First-principles data

When MgNiW₄N₈ in P2/m is calculated with r2SCAN meta-GGA, the maximum on-site magnetic moment is 0.55 μ_B, the saturation magnetisation μ_0M_s is 0.00 T, the Fermi-level spin polarization magnitude is 0.00 % and the energy by which FM order is favored over the best competing order is -9 meV per magnetic atom.

We ran r²SCAN+rVV10 on Ag4Co3ReTe16 in P-1 (remark: the magnetic order is undecided) and found that its maximum on-site magnetic moment is 0.79 μ_B, its saturation magnetisation μ_0M_s is 0.01 T and its Fermi-level spin polarization magnitude is 18 %.

We ran r2SCAN meta-GGA on Hg3Ti6N4 in P63/mmc and found that its crystal density is 9.08 g/cm^3, its cohesive energy (E_coh) is 5.02 eV/atom and its DOS at the Fermi level is 0.293 per eV per atom.

We ran r2SCAN meta-GGA on Li₁₁Mg₂Ga₅Al₆O₂₄ in C2/m and found that its E_form is -2.63 eV/atom.

When Tl₃InSn₃O₁₂ in P-1 is calculated with r2SCAN meta-GGA, the volume per atom is 12.8 Å3/atom.

We ran DFT (PBEsol) on Hf₄CuAu₃ (110) in Pmm2 (remark: perhaps lowered by a distortion) and found that its surface energy γ is 1.73 J/m2.

We ran r2SCAN meta-GGA on NiScO₃ (11-2) in P2₁/c and found that its surface energy γ is 1.42 J/m2.

When AgSbO3 in Pn-3 is calculated with r2SCAN meta-GGA, the volume per atom is 13.9 Å3/atom. Experimentally, AgSbO3 (Fd-3m) has a volume of 13.44 Å³/atom (298 K, diffraction).